DFT results

| Compound | Space group | Case | Method | Remark | Result | experiment |
|---|---|---|---|---|---|---|
| YTa2Ge2 | I4/mmm | - | PBEsol | - | product of resistivity and electron mean free path along the c direction 30.83 10⁻¹⁶ Ω m² | - |
| hexagonal diamond Si | P6_3/mmc | under biaxial strain of -2% in the (11-20) plane | PBEsol | - | cell volume per atom 19.5 Å^3/atom | unstrained Si (Fd-3m): volume = 20.02 Å³/atom (300 K, diffraction) |
| Hf1 Se4 Sn1 | P2/m | - | r²SCAN+D3(BJ) | - | cell volume per atom 26.0 Å^3/atom | - |
| Al2 Ga1 N3 | P6_3mc | at 4 gigapascals | PET-OMat-S (machine-learned potential) | - | isotropic average of the lattice thermal conductivity tensor at 300 K 152.8 W/m-K; lattice thermal conductivity κ_⊥ (normal to c) at 300 K 179.3 W/m-K; c-axis phonon thermal conductivity κ_ph at T = 300 K 99.81 W/m-K; isotropic average of the lattice thermal conductivity tensor at 300 K in the absence of isotopic disorder 161.1 W/m-K | - |
| 15R-ZnS | - | under biaxial strain of -0.8% in the (0001) plane | PBEsol | - | lowest zone-centre optic mode frequency (negative when imaginary) 47.97 cm-1; average ε_∞ 6.043; directionally averaged long-wavelength refractive index 2.458; signed birefringence (n_ε − n_ω) 0.034 | unstrained ZnS (wurtzite, P63mc): size of the birefringence = 0.02; unstrained ZnS (zincblende, F-43m): electronic permittivity = 5.07; unstrained ZnS (β, F-43m): refractive index = 2.3 (300 K) |
| Bi1 O4 V1 | I4_1/a | in the unit cell of YVO4 | HSE06 | - | lowest zone-centre optic mode frequency (negative when imaginary) 90.00 cm-1 | - |
| Cu2AlGaCl8 | C2 | - | optB88-vdW | doubtful: it relaxed to a cell whose proportions differ from the given one's by over 8% | enthalpy of formation -1.29 eV atom⁻¹ | - |
| La1 Sc1 Zn4 | P6/mmm | - | HSE06 | - | lowest zone-centre optic mode frequency (negative when imaginary) 51.14 cm-1 | - |
| Br4 Cs2 I2 Mn1 Sr1 | I4/mmm | - | LDA | doubtful: it includes the strain energy of another functional's geometry | enthalpy of mixing ΔH_mix from the Fm-3m end members Cs2SrMnBr6 and Cs2SrMnI6 5.876 meV atom⁻¹ | - |
| Hf2 Nb1 Se2 Te4 | P3m1 | +1% uniaxial strain parallel to [11-20] | r²SCAN+D3(BJ) | without LO-TO splitting | top zone-centre optical mode 249 cm-1 | - |
| ordered Cd0.5Zn0.5SnTe2 | C2/m | - | r²SCAN | - | cell volume per atom 28.8 Å^3/atom | - |
| As2 In4 N1 P1 | P-42m | - | HSE06 | - | bulk elastic modulus 74 GPa | - |
| ordered Sn0.6Ge0.4S2 | P-3m1 | under biaxial strain of -1.6% in the (0001) plane | r²SCAN+rVV10 | - | lowest zone-centre optic mode frequency (negative when imaginary) 15.27 cm-1 | - |
| TiSe3 | P21/m | +2.4% shear strain between [010] and [100] | HSE06+D3(BJ) | - | calculated min. direct gap 0.671 eV | - |
| CdSb2 | I4122 | +1.5% biaxial strain in the (110) plane | MACE-MPA-0 (machine-learned potential) | - | cell volume per atom 34.4 Å^3/atom | - |
| Al3 Cu2 Rh1 | Cmmm | - | LDA | doubtful: it includes the strain energy of another functional's geometry | enthalpy of formation -0.53 eV atom⁻¹ | - |
| Cu3 N1 | Pm-3m | ε = +3% along [111], all other strain components zero | r²SCAN | - | energy difference ΔE with respect to the unstrained lattice 5.676 meV atom⁻¹; uniaxial stress (tension positive) 4.369 GPa | - |
| Li2TlBiO4 | I-42m | - | PBEsol | - | single-crystal elastic constant C44 18.16 GPa | - |
| Bi2 O1 S2 | C2/m | - | rVV10 | - | calculated min. direct gap 1.281 eV | Bi2 O1 S2 (P4/nmm): optical gap = 0.99 eV (from a Tauc plot that assumes a direct transition, at an unstated temperature, by diffuse reflectance, on a powder) |
| Hf1 N4 V2 W1 | Pmm2 | in the unit cell of HfNb2WN4 | PBEsol | doubtful | electron-phonon interaction constant lambda 0.248; mean free path of electrons at 300 K 4.012 nm | - |
| Cu2 Ga1 Se4 Y1 | I-42m | - | HSE06 | doubtful | CBM effective mass 0.39 m₀ | - |
| AlCo2Ni | P4/mmm | - | MACE-MPA-0 (machine-learned potential) | - | lowest zone-centre optic mode frequency (negative when imaginary) 134.1 cm-1 | - |
| NaAg3HfS4 | P-43m | +2.25% shear strain between [001] and [110] | r²SCAN | - | lowest zone-centre optic mode frequency (negative when imaginary) 35.09 cm-1; average ε_∞ 4.637; directionally averaged long-wavelength refractive index 2.153 | - |
| wurtzite BeTe | - | under biaxial strain of +1.2% in the (0001) plane | WC | - | calculated min. direct gap 2.564 eV | unstrained BeTe (F-43m): smallest direct gap = 4.1 eV (298 K) |
| ordered ZrS1.5Se0.5 | Pm | - | TPSS | - | hole conductivity effective mass (directional harmonic mean) 0.744 m₀ | - |
| Ag1 Ga2 Li1 S4 | I-42m | - | PBEsol | - | static ε_r 8.9 | - |
| Fe7 Ga1 | Fm-3m | - | PBEsol | doubtful: the cell isn't fully relaxed | lowest zone-centre optic mode frequency (negative when imaginary) 140.2 cm-1 | - |
| Ba1 Br1 F1 | P-6m2 | - | PBEsol | without LO-TO splitting | top zone-centre optical mode 269 cm-1 | - |
| Mg2 Pb3 S4 Se1 | R3m | - | LDA | - | cell volume per atom 28.4 Å^3/atom | - |
| Al3 Ca2 Pd1 | R-3m | - | PBEsol | without LO-TO splitting | top zone-centre optical mode 349 cm-1 | - |
| O1 Pb1 | P2_13 | in the unit cell of SnO | r²SCAN | - | calculated min. direct gap 2.530 eV | unstrained O1 Pb1 (P4/nmm): smallest direct gap = 2.84 eV (300 K, optical absorption) |
| Cr1 Ge1 S2 | R-3m | - | r²SCAN | not the ground state; without LO-TO splitting | top zone-centre optical mode 341 cm-1 | - |